Formula, Symmetry, System, Functional, Remark, Result, experiment
GaAl11, Amm2, -, PET-MAD-S 1.6 (machine-learned potential), -, shear modulus (VRH average) 27.14 GPa; E_VRH 73.36 GPa, -
ordered Sn1.5Ge0.5C, P3m1, pressure: 2 GPa, PET-OMat-S (machine-learned potential), -, average volume per atom 20 Å^3/atom, -
CuCrO2, C2/m, biaxially strained by +1% in the (001) plane, r²SCAN, -, conduction-band effective mass 0.87 m_e, -
fluorite-type CoSi2, Fm-3m, pressure: 12 GPa, r²SCAN, without LO-TO splitting, maximum zone-center phonon frequency (no LO-TO splitting) 385 cm-1, -
PdBi2, P31m, -, GGA-PBE, -, average volume per atom 27 Å^3/atom, PdBi2 (I4/mmm): volume 24.46 Å³/atom (diffraction)
AlGa3N4, P3m1, -0.75% uniaxial strain along [11-20], GFN1-xTB (tight binding), without LO-TO splitting, maximum zone-center phonon frequency (no LO-TO splitting) 523 cm-1, -
SrAl2HfO6, R32, -, SevenNet-0 (machine-learned potential), -, lowest q = 0 optical phonon frequency ν_opt (minus sign if imaginary) -234.5 cm-1, -
TaC, P63/mmc, -, GGA-PBE, -, calculated density 12.14 g/cm^3; mean distance to the closest neighbouring atom 2.144 Å; lattice constant a 3.713 Å; c 4.422 Å; mean bond length between the Ta site and its 5 nearest neighbours 2.171 Å, TaC (Fm-3m): density 14.48 g/cm³ (theoretical density)
BeGeBi2, P3m1, -, PET-OMAD-S (machine-learned potential), without LO-TO splitting, maximum zone-center phonon frequency (no LO-TO splitting) 445 cm-1, -
YSc2N3, Immm, -, GGA-PBEsol, -, lattice constant a 3.250 Å; lattice parameter b 4.629 Å; c 9.775 Å; calculated density 4.987 g/cm^3; mean distance to the closest neighbouring atom 2.257 Å, -
Mo2VS4Se2, -, sheet, r²SCAN, doubtful: it includes the strain energy of another functional's geometry, formation energy from the elements -0.9 eV per atom, -
TiN, -, uniaxial strain ε = +1% along [001], GFN1-xTB (tight binding), -, "strain-induced change in total energy 0.836 meV atom⁻¹; σ (uniaxial, tension positive) 2.678 GPa", -
Ti3Co3Ge2Si, P-62m, -, MACE-MPA-0 (machine-learned potential), -, stiffness matrix element C44 109.3 GPa, -
BiSb3Se4Te2, -, "sheet, biaxially strained in plane by -1.6%", GGA-PBE, -, strain-induced change in total energy 3.843 meV atom⁻¹; mean in-plane 2D stress (positive = tensile) -1.295 N/m, -
YInN2, P3m1, -, GGA-PBE, -, K0 110 GPa, -
Zn3O2S, Imm2, -, GGA-PBEsol, doubtful, direction-averaged hole mass mh (harmonic mean) 0.241 m_e, -
Pb3SSe2, P-3m1, -, DFT-LDA, without LO-TO splitting, maximum zone-center phonon frequency (no LO-TO splitting) 206 cm-1, -
tetragonal perovskite PbTiO3, -, -, SCAN, doubtful: it relaxed to a cell whose proportions differ from the given one's by over 8%; without LO-TO splitting, maximum zone-center phonon frequency (no LO-TO splitting) 687 cm-1, "highest zone-centre phonon 626.8 cm⁻¹ (tetragonal perovskite, ceramic, 300 K, unpolarised Raman)"
ZrWN2, P4/mmm, at 3 GPa, GGA-PBE, -, electronic DOS in a window of about ±0.2 eV centered on the Fermi energy 0.525 states/eV per atom; mean Fermi velocity ⟨vF⟩ 6.019 10⁵ m/s, -
WSeTe, -, "sheet, biaxially strained in plane by -2%", GGA-PBEsol, without LO-TO splitting, maximum zone-center phonon frequency (no LO-TO splitting) 288 cm-1, -
MoTe2, -, "sheet, uniaxial strain of +1.6% in the sheet plane, transverse to the shortest primitive vector", GGA-PBEsol, -, direction-averaged hole mass mh (harmonic mean) 0.668 m_e; strain-induced change in total energy 2.271 meV atom⁻¹; uniaxial membrane stress (negative in compression) 1.334 N/m, -
Ta3VO8, P2/m, "+2% equibiaxial strain in (001), other strain components zero", GGA-PBE, -, total magnetic moment per atom 0.2 μB/atom, -
NbMoO4, -, "sheet, +1.2% biaxial strain in its plane", DFT-LDA, -, electronic DOS in a window of about ±0.2 eV centered on the Fermi energy 0.319 states/eV per atom, -
ZrMoS4, P-6m2, -, r²SCAN+rVV10, doubtful, electronic DOS in a window of about ±0.2 eV centered on the Fermi energy 0.152 states/eV per atom, -
Nb, -, pressure: 2 GPa, GGA-PBEsol, -, electronic DOS in a window of about ±0.2 eV centered on the Fermi energy 1.447 states/eV per atom; mean Fermi velocity ⟨vF⟩ 5.847 10⁵ m/s; m.p. 2729 K, Nb (Im-3m) at ambient pressure: melting point 2740 K (approximate)
ordered CoGe0.4Si0.6, P4/mmm, biaxially strained by +1% in the (001) plane, PW91, -, electronic DOS in a window of about ±0.2 eV centered on the Fermi energy 0.621 states/eV per atom; spin polarization near EF -33.26 %; largest local magnetic moment (spin contribution) 0.685 μ_B, -
CaF2-type PtAl2, -, -, PET-MAD-S 1.6 (machine-learned potential), without LO-TO splitting, maximum zone-center phonon frequency (no LO-TO splitting) 286 cm-1, -
CsLuC2O6, C2/c, -, r²SCAN+D4, doubtful, direction-averaged hole mass mh (harmonic mean) 2.939 m_e, -
TaNb2N3, Amm2, uniaxial strain ε = +0.75% along [100], GGA-PBEsol, -, distance from nitrogen to the furthest atom in its first coordination sphere 2.238 Å; mean transverse normal strain -0.135 %, -
TiGe3O8, C2/m, biaxially strained by +2% in the (010) plane, r²SCAN, -, distance from oxygen to the furthest atom in its first coordination sphere 2.020 Å; ε⊥ (normal to the (010) plane) -1.192 %, -
ZrOS, P213, -, GGA-PBEsol, -, calculated density 5.080 g/cm^3, density 4.87 g/cm³ (cubic)
ordered Hf0.5Zr0.5Se2, R-3m, biaxially strained by -1.5% in the (0001) plane, GGA-PBE, -, electronic DOS in a window of about ±0.2 eV centered on the Fermi energy 0.370 states/eV per atom, -